First-principles data

crystal  symmetry  case  method  remark  result  observed
Zr$_{6}$AlGa$_{2}$C$_{3}$  C2/m, No. 12  -  r2SCAN  -  average distance between Ga and its 12 nearest neighbours 3.153 Å; average distance between Al and its 12 nearest neighbours 3.157 Å  -
Y$_{3}$AsSe$_{2}$  C2/m, No. 12  -  r2SCAN  -  theoretical band gap E$_{g}$ 0.0 eV  -
L10 NbIr  -  (110) plane strained biaxially by -1.6%  r2SCAN  -  lowest optical-branch frequency at the BZ center (negative for an imaginary mode) 146.8 cm⁻¹  -
La$_{3}$YS$_{6}$  P3m1, No. 156  -  vdW-DF3-opt2  -  E$_{f}$ -2.3 eV/atom  -
GeTi3O8  P2/m  -  PBEsol  -  theoretical band gap E$_{g}$ 1.6 eV  -
TiPb2S3Se3  P3m1  on the lattice of TiSn2S3Se3  r²SCAN+D3(BJ)  -  lowest optical-branch frequency at the BZ center (negative for an imaginary mode) 16.94 cm⁻¹  -
Hg$_{2}$Pb$_{2}$Te$_{3}$Se  Fmm2, No. 42  -  r2SCAN  doubtful: the cell and its end members may not have kept one structure  E$_{mix}$ (ref. HgPbSe$_{2}$ and HgPbTe$_{2}$, both P-4m2) 0.152 meV atom⁻¹  -
delta-WN  -  -  r2SCAN  -  bulk modulus B 401 GPa  bulk modulus = 342 GPa (powder, hydrostatic volume compression)
RuPtP  F-43m, No. 216  -  optB88-vdW  -  mean atomic volume 15 Å³ per atom  -
HfReSi  P-62m  on the lattice of TaReSi  BLYP  -  density of electronic states g(E) within roughly 0.2 eV on either side of the Fermi level 0.256 states/eV per atom  -
CsInBr2  R-3m  -  r2SCAN  without LO-TO splitting  maximum zone-center phonon frequency (no LO-TO splitting) 87 cm⁻¹  -
TaRu5Si4  P4/mmm  -0.75% biaxial strain in the (110) plane  r2SCAN  -  mean atomic volume 13 Å³ per atom  -